Task: estimate the PET-OMat-S (machine-learned potential) result for dititanium nitride in P-31m.
Answer: volume 12.3 Å³ per atom
As measured, Ti2N (I41/amd) has a volume of 12.58 Å³/atom (diffraction).

Task: estimate the GFN1-xTB (tight binding) result for SnSi₇ (tin silicide) in Amm2 (+2.25% uniaxial strain parallel to [001]).
Answer: volume 23.1 Å³ per atom